We ran DFT-PBE on the neutral Ta_Pb defect in TaPbS2 in P6_3/mmc (32-atom cell) and found that its density of electronic states g(E) within roughly 0.4 eV on either side of the Fermi level is 0.444 states/eV per atom. When the (010) surface of GaAlN2 in Pmc21 (16.3 Å film) is calculated with DFT-PBEsol, the computed direct gap E_g,dir is 2.451 eV. When AuFeSe2(11-20) surface in R3m (8.2 Å film) is calculated with DFT-PBE (remark: doubtful: the cells may differ in a second way, such as a distortion that only some of them made, so their differences needn't come from the stated change), the density of electronic states g(E) within roughly 0.2 eV on either side of the Fermi level is 0.779 states/eV per atom, the spin polarization P close to the Fermi level is -33.15 % and the largest atomic spin magnetic moment is 2.437 μB. In experiments on MoS2 (P63/mmc), the electron affinity is 4 eV. We ran PBE+D3(BJ) on a sheet of 3R-MoS2 in R3m (1 layer) and found that its conduction band minimum below the vacuum level is 4.14 eV. When Al2AsP in P-4m2 is calculated with revPBE+D3(BJ), the volume per atom is 21.1 Å³/atom. When GeSi2C2Sn(100) surface in Imm2 (9.3 Å film) is calculated with DFT-PBEsol, the density of electronic states g(E) within roughly 0.2 eV on either side of the Fermi level is 0.238 states/eV per atom. When zinc-blende SnC(110) surface (5.3 Å film, hydrogen-capped) is calculated with DFT-PBE, the conduction band minimum below the vacuum level is 2.22 eV. Measurements on BaFBr (P4/nmm) find an optical gap of 7.6 eV (excitation spectrum threshold). We ran HSEsol on matlockite-type BaFBr in P4/nmm and found that its computed width of the largest electronic gap close to E_F is 5.902 eV and its computed HOMO-LUMO gap is 5.902 eV. When the Si_Al defect (next to 1 As and 3 Sb) in Al2AsSb in R3m (under +1.5% of biaxial strain in the (0001) plane ({111} on the underlying cubic axes), 1 in 14) is calculated with DFT (LDA), the unit-cell parameter a is 4.225 Å, the unit-cell edge length c is 20.14 Å, the mean distance between the dopant and its 4 nearest neighbours is 2.526 Å and the relative change in mean atomic volume is -0.673 %. When YCu2(100) surface in Imma (8.5 Å film) is calculated with DFT (r2SCAN), the E_surf is 1.44 J m-2. We ran hybrid DFT (HSE06) on the (11-20) surface of Li2ClBr in P3m1 (4.0 Å film) and found that its computed band gap is 6.69 eV. When SnCO4(100) surface in I-4 (4.8 Å film) is calculated with PBE+D3, the conduction band minimum below the vacuum level is 5.96 eV.